When SnSiO₄ (space group Cmmm) (-0.5% equibiaxial strain in (001)) is calculated with PBEsol, the lowest Γ-point phonon frequency excluding acoustic modes (imaginary reported as negative) is 132.1 cm^-1 and the average electronic part of the relative permittivity is 4.058.

When Cs₂RbPb₃I₉ (space group P3̄m1) is calculated with PBE, the lowest Γ-point phonon frequency excluding acoustic modes (imaginary reported as negative) is -27.08 cm^-1.

We ran PBEsol on Cd₃Hf₂SnO₉ (space group P3m1) and found that its formation energy from the elements is -2.01 eV atom⁻¹.

Experiment gives VAu4 (I4/m) an ordered moment of 1 μB (for V, pulsed-field magnetization). When VAu₄ (space group I4/m) is calculated with PBE, the electronic DOS in a window of about ±0.2 eV centered on the Fermi energy is 0.893 states/eV per atom, the spin polarization near EF is 65.78 % and the largest atomic spin magnetic moment is 1.878 Bohr magnetons.

When PtPdNi₂Si₄ (space group Pm) is calculated with r2SCAN (remark: doubtful: it includes the strain energy of another functional's geometry), the formation energy from the elements is -0.54 eV atom⁻¹.

When Sr₂HfTiO₆ (space group P4/mmm) is calculated with PBE, the V/N is 13.3 Å³/atom.

We ran PBEsol on In2AlPSb2 (space group P3m1) and found that its D_calc is 4.969 g/cm^3, its average nearest-neighbor distance ⟨dNN⟩ is 2.590 Å, its a is 4.377 Å, its lattice parameter c is 10.70 Å and its mean bond length between the P site and its 4 nearest neighbours is 2.567 Å.

When LiCoGe2O6 (space group C2/c) is calculated with PBE+U, the V/N is 11.5 Å³/atom.